Simulation summary

Within HSE03, AlW7 (space group #123) is found to have an average DOS within approximately ±0.2 eV of the Fermi level of 0.437 states/eV per atom.
Within r2SCAN0, Bi4SSe3Te2 (space group #160) is found to have a calculated Eg (direct) of 1.858 eV.
Sr2WO4 (space group #139) (+3% biaxial strain in the (100) plane) was studied in vdW-DF3-opt2, where its calculated energy band gap equals 0.00 eV.
PbSn2Se3 (space group #71) (+1.5% biaxial strain in the (001) plane) was studied in r2SCANh, where its average volume per atom equals 28.8 A^3/atom.
Within r2SCAN+rVV10, Bi2Ga2Te3S3 (space group Pm) is found to have a formation energy from the elements of -0.34 eV/atom.
Within OFR2, Fe6AlSn (space group P4/mmm) (remark: doubtful: it includes the strain energy of another functional's geometry) is found to have a formation energy from the elements of -0.04 eV/atom.
HfO2 (space group Pca21) (-1.5% uniaxial strain along [001]) was studied in B1WC, where its calculated energy band gap equals 5.84 eV. In experiments on unstrained HfO2 (amorphous), the band gap is 5.7 eV (electron energy loss spectroscopy).
Within DFT (PBEsol), CrN (space group I4/mmm) (-3% uniaxial strain along [100]) is found to have an average volume per atom of 8.3 A^3/atom. As measured, unstrained CrN (Fm-3m) has a volume of 8.92 Å³/atom (diffraction).
GaPbBi2 (space group #225) was studied in rMS-RPBEl, where its average volume per atom equals 28.4 A^3/atom.
SnSe2 (space group #166) was studied in HSE06+D3, where its bulk modulus B0 equals 25 GPa.
Within HSE06 hybrid DFT, CaLaSe2 (space group #123) (+1.5% biaxial strain in the (001) plane) is found to have an average DOS within approximately ±0.2 eV of the Fermi level of 0.264 states/eV per atom, an average band velocity magnitude at EF of 8.639 10⁵ m/s, an energy relative to the unstrained structure of 6.122 meV/atom and a half-trace of the in-plane stress tensor (compression negative) of 2.301 GPa.
Within AM05, MoWSe6 (space group #99) (remark: doubtful) is found to have an average DOS within approximately ±0.2 eV of the Fermi level of 0.298 states/eV per atom.
Within MACE-MPA-0 (machine-learned potential), IrPdGe2Si2 (space group #166) is found to have a C44 of 16.13 GPa, a Poisson's ratio (Voigt–Reuss–Hill average) of 0.442, a polycrystalline longitudinal sound velocity of 4.442 km s⁻¹, a transverse acoustic velocity vT in polycrystalline form of 1.436 km s⁻¹ and a ΘD (elastic) of 189.4 K.
Nb2WMo4 (space group #42) (at 6 GPa) was studied in LAK, where its average DOS within approximately ±0.2 eV of the Fermi level equals 0.501 states/eV per atom.
Within DFT-LDA, MoVSeTe3 (space group #156) is found to have a net magnetic moment μ of 0.13 μB per atom.
Within MACE-MPA-0 (machine-learned potential), BaAuAl (space group #62) is found to have a Hill shear modulus of 14.33 GPa, a VRH Young's modulus of 36.90 GPa, a Poisson's ratio (Voigt–Reuss–Hill average) of 0.287, a polycrystalline longitudinal sound velocity of 2.665 km s⁻¹, a transverse acoustic velocity vT in polycrystalline form of 1.456 km s⁻¹ and a ΘD (elastic) of 156.3 K.